First-principles data

At the rev-vdW-DF2 level, a 2D sheet of 2H-WS2 (P6_3/mmc) (2 layers) shows an electron affinity of 4.14 eV. Experiment gives WS2 (R3m) an electron affinity of 3.62 eV (film, 1 layer, inverse photoemission with UPS).

At the r2SCAN meta-GGA level, rhombohedral B2 N1 P1(11-20) surface (R3m) (8.7 Å film) shows an electron affinity of 4.45 eV.

At the HSE06 hybrid DFT level, a (11-20)-oriented slab of B1 In1 P2 (about 7 Å thick (on the ordered crystal's own axes), with Sb for the outermost P) shows an electron affinity of 4.01 eV.

At the DFT-LDA level, tetragonal Hf1 O4 Si1(110) surface (I4_1/amd) (4.7 Å film) shows an electron affinity of 4.01 eV.

According to MS2, a sheet of InSbSTe2 (R3m) (2 layers) (remark: doubtful) has an electron affinity of 5.36 eV.

According to HSE06@PBE, trigonal ordered AlP0.5As0.5(11-20) surface (P3m1) (7.8 Å film) has an electron affinity of 3.60 eV.

According to PW91, the (001) surface of MgO (Fm-3m) (4.2 Å film) has an electron affinity of 2.00 eV. In the lab, MgO (rocksalt, Fm-3m) shows an electron affinity of 0.85 eV (300 K).

At the rev-vdW-DF2 level, a 2D sheet of tetragonal Mg1 O2 Pb1 (P4mm) (1 layer) (remark: doubtful) shows an electron affinity of 2.43 eV.

At the DFT (PBE) level, a 2D sheet of S1 Sb1 Sc1 Te2 (remark: doubtful) shows an electron affinity of 2.61 eV.

At the DFT-LDA level, o-HfO2(100) surface (Pca2_1) (10.4 Å film) (remark: doubtful: a label or description may not fit the structure that was computed) shows an electron affinity of 3.39 eV. When HfO2 (phase not stated) is measured, the electron affinity is 2.5 eV.

At the r2SCAN+rVV10 level, a 2D sheet of Cl1 Hf2 P1 Se2 (remark: doubtful) shows an electron affinity of 5.10 eV.

According to DFT (PBE), t-ZrO2(100) surface (7.2 Å film) has an electron affinity of 2.34 eV. Experiment gives ZrO2 (phase not stated) an electron affinity of 2.5 eV.

At the DFT (PBEsol) level, cubic C(111) surface (Fd-3m) (8.2 Å film, hydrogen-capped) shows an electron affinity of 0.82 eV.

At the r2SCAN+rVV10 level, the (11-20) surface of wurtzite MgTe (P63mc) (11.4 Å film) shows an electron affinity of 2.89 eV.

According to DFT (PBE), the (010) surface of GeSiO4 (Cmmm) (9.2 Å film) has an electron affinity of 5.43 eV.

According to r2SCAN meta-GGA, tetragonal C1 Na1(110) surface (I4_1/acd) (11.8 Å film) has an electron affinity of 1.65 eV.